| Compound | Symmetry | System | Theory | Remark | Calculated E_g [eV] | observed |
|---|---|---|---|---|---|---|
| InCr4Mo | No. 216 | same cell size and shape as MoCr4Al | PBEsol | - | 0.00 | - |
| gray arsenic | - | -2.4% biaxial strain parallel to (0001) | rev-vdW-DF2 | - | 0.00 | unstrained As (grey amorphous): band gap 1.2 eV (300 K) |
| coronene | No. 14 | under an applied pressure of 4 GPa | r2SCAN+D3(BJ) | - | 2.18 | C24H12 (P21/c): optical gap 2.8 eV (film, 100 nm, electron energy-loss spectroscopy) |
| ordered Ga0.875Al0.125Te | No. 156 | same cell size and shape as Ga7AlSe8 | HSE06+D3(BJ) | - | 0.25 | - |
| 1T-platinum disulfide | No. 164 | +3% (10-10) biaxial strain, out-of-plane dimension fixed | HSE06+D3 | - | 1.35 | unstrained PtS2 (P-3m1): band gap 0.95 eV (layer-type structure) |
| Mg6Si2NF | No. 225 | - | SG4 | - | 0.00 | - |
| antifluorite magnesium silicide | - | under uniaxial strain of +2.4% in the [111] direction, other dimensions fixed | HSE06@PBE | - | 0.55 | unstrained Mg2Si (antifluorite, Fm-3m): band gap 0.78 eV (indirect, extrapolated to 0 K, electrical measurements) |
| Fe2Cu2Sr3O5Se2 | No. 139 | - | r²SCAN | - | 0.00 | - |
| Cu5Lu | No. 216 | same cell size and shape as UCu5 | HSE06 | - | 0.00 | - |
| Cu2NiSn | R3m | at 2.5 GPa | HSE06 | - | 0.00 | - |
| CuAuK4AsP | No. 8 | under an applied pressure of 3 GPa | rSCAN | - | 1.26 | - |
| AlAuS2 | No. 160 | - | PBEsol | - | 1.04 | - |
| Sn2Ni3CoY4 | No. 8 | - | HSE06 | - | 0.00 | - |
| Cu2BaSe2 | No. 62 | -1.5% biaxial strain parallel to (001) | evGW@r2SCAN | - | 1.30 | unstrained Cu2BaSe2 (Pnma): band gap 1.8 eV (powder, 295 K, diffuse reflectance) |
| Hg6SSe2Te3 | No. 25 | same cell size and shape as Cd6SSe2Te3 | HSE06 | - | 0.00 | - |
| ZrNb2Ti3Ge2Si | Amm2 | -1.2% biaxial strain in the (010) plane | PBEsol | - | 0.00 | - |
| chromium gallium carbide MAX phase | No. 194 | -3% (0001) biaxial strain, out-of-plane dimension fixed | AM05 | - | 0.00 | unstrained Cr2GaC (Cr2AlC type, P63/mmc): band gap 0 eV (a metal, no gap) |
| AuAg3Co3Rh | No. 115 | same cell size and shape as RhCo3Ag3Cu | PBEsol | - | 0.00 | - |
| CaCoS2O8 | C2/m | +1% uniaxial strain along [100] | BEEF-vdW | - | 0.83 | - |
| SnInPd3Ni3 | No. 6 | +2% biaxial strain parallel to (010) | r²SCAN | - | 0.00 | - |
| AgZnGaSe3 | Cm | +0.5% uniaxial strain along [010] | HSE06 | - | 1.06 | - |
| Ga3Cd3Si2SbO14 | No. 150 | - | HSE06 | - | 3.82 | - |
| ilmenite-type nickel(II) titanate | - | - | r2SCANh | doubtful: the run may have ended in a false, metastable or unconverged electronic or spin state | 3.63 | - |
| Pb2BaCs2Te4 | No. 12 | - | HSE12 | - | 1.56 | - |
| ordered CoPSe0.75S0.25 | No. 146 | +3% (11-20) biaxial strain, out-of-plane dimension fixed | SCAN0 | - | 2.56 | - |
| Mg5BeNiO8 | Immm | - | r²SCAN | - | 1.96 | - |
| InSbS2 | No. 10 | - | HSE06 | - | 0.00 | - |
| aluminum monosulfide | No. 164 | - | LDA | - | 1.46 | - |
| IrNiRh4Zr2 | No. 65 | - | r²SCAN | - | 0.00 | - |
| GaCo3Mn2S8 | No. 166 | - | HSE06 | not the ground state; doubtful | 1.22 | - |
| Pd2Sc2Ge3 | No. 63 | - | PBEsol | - | 0.00 | - |
| BaRb2SiSe4 | No. 121 | - | r²SCAN | - | 2.53 | - |